First-principles data

PET-OMAD-S (machine-learned potential) gives B2AsSb [#160] a shear modulus (Hill average) of 82.59 GPa, a Young's modulus (Hill average) of 199.3 GPa, an elastic constant C11 of 228.9 GPa, an elastic constant C12 of 57.40 GPa, an elastic constant C13 of 47.83 GPa and an elastic constant C33 of 256.0 GPa. PET-OMat-S (machine-learned potential) gives GaAlN2 [R3m] (+2% biaxial strain in the (0001) plane) a mean lattice thermal conductivity at 300 K of 95.60 W/(m K), a lattice thermal conductivity across the c axis at 300 K of 105.0 W/(m K), a lattice thermal conductivity along the c axis at 300 K of 76.90 W/(m K) and a mean lattice thermal conductivity at 300 K with a single isotope of each element of 100.8 W/(m K). rev-vdW-DF2 predicts that NaLaTi2O6 [R3] (remark: doubtful) has a mean electron mass of 0.88 electron masses. r2SCAN predicts that ZnNa3F6 [#12] has a lowest optical phonon at the zone centre (negative if imaginary) of 62.44 cm⁻¹. MACE-MPA-0 (machine-learned potential) gives Ti3O [#65] a lowest optical phonon at the zone centre (negative if imaginary) of 72.06 cm⁻¹. LDA gives Cu2AgIr [#123] (at 2.5 GPa) a density of states within about 0.2 eV of the Fermi level of 0.871 states/eV per atom and a mean Fermi velocity of 3.596 10⁵ m/s. PBEsol predicts that Zn4HgSSe4 [#160] has a lowest optical phonon at the zone centre (negative if imaginary) of 22.04 cm⁻¹ and a lattice thermal conductivity along the c axis at 300 K of 0.436 W/(m K). r2SCAN predicts that GaInB2P4 [#38] has an energy of formation of -0.1 eV per atom. HISS predicts that tetragonal Ni2BaAs2 [#139] has a computed band gap of 0.0 eV. In the lab, it shows a band gap of 0 eV (metallic, no gap). PET-OMat-S (machine-learned potential) predicts that Al2MnS2Se2 [#1] has an energy of formation of -0.9 eV per atom. r²SCAN+SOC predicts that CaSrBa2Sb2 [#115] has an energy of formation of -1.0 eV per atom. LDA gives NaAg3HfSe4 [P-43m] a computed smallest direct gap of 1.407 eV. PET-OMAD-S (machine-learned potential) predicts that AlInSe2 [#140] has an elastic constant C44 of 21.48 GPa, a highest zone-centre vibration of the computed cell of 421.6 cm⁻¹, a Poisson's ratio (Hill average) of 0.201, a longitudinal speed of sound in a polycrystal of 3.484 km/s, a transverse speed of sound in a polycrystal of 2.130 km/s and an elastic Debye temperature of 240.3 K. HSE06 predicts that AuPtLaAl [#160] has a density of states within about 0.2 eV of the Fermi level of 0.490 states/eV per atom and a mean Fermi velocity of 6.661 10⁵ m/s. HSE06+D3 gives alpha-O [#12] (at 6 GPa) a lowest optical phonon at the zone centre (negative if imaginary) of 51.87 cm⁻¹. HSE06 predicts that BiAuOTe [#67] (at 1.5 GPa) (remark: without LO-TO splitting) has a top optical phonon of 384 cm⁻¹. HSE06 gives TiS2 [#136] a lowest optical phonon at the zone centre (negative if imaginary) of -73.42 cm⁻¹. PET-OMat-S (machine-learned potential) gives Ga2ZnPdLa [#119] a lowest optical phonon at the zone centre (negative if imaginary) of 30.55 cm⁻¹. LDA gives Co2SbAsS2 [#4] a computed band gap of 0.4 eV. r2SCAN gives ZnLiNaS2 [#156] an energy of formation of -1.3 eV per atom. HSE06 gives InNaRb2Cl4 [#10] a computed smallest direct gap of 4.056 eV. AM05 gives AlAs [#205] a volume of 21 Å³ per atom. When AlAs (F-43m) is measured, the volume is 22.67 Å³/atom (diffraction). SevenNet-l3i5+D3(BJ) (machine-learned potential) predicts that Sc4Se3SCl4 [#42] (+1% biaxial strain in the (001) plane) has a volume of 24 Å³ per atom. PBEsol+DMFT predicts that In2TiY2 [#71] has a largest lasting moment of a d shell in the paramagnet of 0.727 μB, a largest instantaneous moment of a d shell of 1.778 μB and a mass enhancement of the quasiparticles of 1.330. r²SCAN+D3(BJ)-ATM predicts that Nb2Ca3O8 [#12] (remark: without LO-TO splitting) has a top optical phonon of 889 cm⁻¹. optB86b-vdW gives Ru4WSc3 [#123] a computed band gap of 0.0 eV. r2SCAN predicts that Mo5Nb3 [#99] has a resistivity from phonons at 300 K (in the basal plane) of 5.332 μΩ cm, a resistivity from phonons at 300 K (along c) of 8.469 μΩ cm, an electron-phonon coupling constant λ of 0.259 and an electrons' mean free path at 300 K of 15.97 nm. LDA gives MgPt6Zn [Fm-3m] a shear modulus (Hill average) of 93.58 GPa, a Young's modulus (Hill average) of 249.2 GPa, an elastic constant C11 of 327.4 GPa, an elastic constant C12 of 206.0 GPa, an elastic constant C44 of 125.2 GPa and a Poisson's ratio (Hill average) of 0.332. PBEsol+SOC gives AlTiBiLaO6 [#146] a net moment of 0.1 μB per atom. PBEsol predicts that CuNi2Ru [#187] (-2.25% uniaxial strain along [1-100], other dimensions held) has a resistivity at 300 K of 8 μΩ cm. SevenNet-l3i5 (machine-learned potential) gives Mg2Ta2O7 [Fd-3m] a volume of 12 Å³ per atom. r²SCAN+D3(BJ) gives TiZr2S2Se4 [#156] a lowest optical phonon at the zone centre (negative if imaginary) of 22.32 cm⁻¹.